Calculated properties

Crystal; Space group; System; Method; Remark; Result; measured
SrMn4O7; C2/c; -; PBE+U; -; largest atomic spin magnetic moment 4.050 μ_B; -
rutile NbO2; -; -; PBE; -; "DOS within ~0.2 eV of EF 0.521 states/eV per atom; arithmetic mean of the Voigt and Reuss shear moduli 99.31 GPa; VRH-averaged elastic modulus E 261.2 GPa; C11 322.7 GPa; C12 231.8 GPa; C13 166.2 GPa"; NbO2 (tetragonal, I41/a): shear modulus = 97.19 GPa (296 K, Hill average from single-crystal constants, ultrasonic pulse)
ScAl3B2N6; P3m1; at 16 GPa; PBE; -; "lattice parameter a 2.939 Å; c-axis length 14.57 Å; ρ_calc 3.527 g/cm3; avg. NN distance rNN 1.717 Å; shortest bond length from Al to its first coordination sphere 1.815 Å; distance from aluminum to the furthest atom in its first coordination sphere 1.872 Å"; -
ordered Si0.5Ge0.5; Cm; -1.6% (010) biaxial strain; PBE; -; lowest zone-centre optic mode frequency (negative when imaginary) 86.82 cm-1; -
Bi2CdS4; I-42d; -; revPBE; doubtful: it includes the strain energy of another functional's geometry; ΔHf -0.3 eV per atom; -
Mn2Sb; P-62m; -; PBEsol; -; "DOS within ~0.2 eV of EF 1.018 states/eV per atom; spin polarization P close to the Fermi level -63.03 %; largest atomic spin magnetic moment 3.088 μ_B"; Mn2Sb (P4/nmm): ordered moment = 3.9 μB (for Mn, site II, neutron diffraction)
Sc4YN5; R-3m; -; PBE; -; ΔHf -1.8 eV per atom; -
MgZn2O3; P3m1; ε_[1-100] = -1%, uniaxial; PBEsol; -; mean lateral strain ε_lat 0.364 %; -
BaSrRuTiO6; P4/nmm; -; r2SCAN; doubtful: it includes the strain energy of another functional's geometry; energy relative to the ordered F-43m structure 13.24 meV atom⁻¹; -
ordered W0.25Mo0.75Te2; P-6m2; ε_[0001] = +3%, uniaxial; rev-vdW-DF2; -; me* 0.51 m0; -
YHfCoNi; Pmc21; +1.6% uniaxial strain along [100]; PBEsol; -; "DOS within ~0.2 eV of EF 0.718 states/eV per atom; strain energy per atom 0.702 meV atom⁻¹; applied uniaxial stress (σ > 0 for tension) 0.952 GPa"; -
CuGaSSe; Pmm2; -1% (001) biaxial strain; PBE; -; volume 21 Å^3/atom; -
Nb2O5; Cmmm; -; PBE; -; ΔHf -2.7 eV per atom; Nb2O5 (phase not stated): formation enthalpy = -455.2 kcal/mol (298 K, combustion calorimetry)
rock-salt ScN; -; -; PBE; without LO-TO splitting; ω_max(Γ) 285 cm-1; ScN (Fm-3m): highest zone-centre phonon = 340.7 cm⁻¹ (film, spectroscopic ellipsometry)
CoPt2Ni; Cmmm; -; PBE; -; volume 14 Å^3/atom; -
Mg4SeTe3; R3m; -; TPSS; -; hole conductivity effective mass (directional harmonic mean) 0.494 m0; -
WMoN2; P-3m1; -0.5% uniaxial strain along [0001]; optB88-vdW; -; volume 10 Å^3/atom; -
BaNCSCl; P21/m; -; PBE; -; ε(0) 8; -
Sc6YN7; Immm; -; SevenNet-0+D3(BJ) (machine-learned potential); without LO-TO splitting; ω_max(Γ) 652 cm-1; -
TiGe3O8; Immm; constrained to the SiGe3O8 lattice; PBEsol; -; "avg. NN distance rNN 1.856 Å; average distance from the Ti site to its 6 nearest neighbors 1.899 Å"; -
Li3SbO4; Pmn21; -; PBE; -; hole conductivity effective mass (directional harmonic mean) 1.216 m0; -
GaAl2Sb3; P3m1; +2.4% (10-10) biaxial strain; PBEsol; without LO-TO splitting; ω_max(Γ) 308 cm-1; -
Ga5AlN6; R3; -; r2SCAN; -; "hole conductivity effective mass (directional harmonic mean) 0.498 m0; arithmetic mean of the Voigt and Reuss shear moduli 116.9 GPa; VRH-averaged elastic modulus E 293.5 GPa; C11 369.7 GPa; C12 133.7 GPa"; -
Sc8InGaAl2N12; P-1; -3% (001) biaxial strain; PBE; doubtful; ε(0) 42; -
Cu2InAl3; Fmm2; -; PBE; -; DOS within ~0.2 eV of EF 0.349 states/eV per atom; -
Bi2In2As3Br3; -; two-dimensional (2D) nanosheet; r²SCAN+rVV10; doubtful; electron affinity 4.9 eV; -
SrLaSn2O6; R32; -; PBE; -; DOS within ~0.2 eV of EF 0.112 states/eV per atom; -
CaF2-type CoSi2; -; 5 GPa; PBE; -; "DOS within ~0.2 eV of EF 0.342 states/eV per atom; Fermi-surface average of vF 7.452 10⁵ m/s"; -
Li2AsBiO6; R3; -; r²SCAN+rVV10; -; me* 0.51 m0; -
Rb3NbO8; I-42m; -; HSE06@PBE; -; computed minimum direct band gap 5.351 eV; -
monoclinic GaAlO3; -; +0.75% (001) biaxial strain; PBEsol; doubtful; average in-plane stress (σxx + σyy)/2 (tensile > 0) 2.865 GPa; -
ordered In0.875Al0.125N; Pm; +0.5% (001) biaxial strain; PBE; -; "strain energy per atom 0.511 meV atom⁻¹; average in-plane stress (σxx + σyy)/2 (tensile > 0) 1.217 GPa"; -